CuMg2AlTe4 [I-42m, #121] was studied in HSE, where its calculated energy gap equals 2.54 eV.
Within r2SCAN+rVV10, Sr3MoO6 [R-3, #148] is found to have a calculated energy gap of 2.73 eV.
Sr16WSi7O32 [P1] was studied in r2SCAN0, where its calculated energy gap equals 3.96 eV.
Within r2SCANh, scheelite-type CaMoO4 is found to have a calculated energy gap of 4.73 eV. As measured, it has a band gap of 4.76 eV (single crystal, optical absorption edge).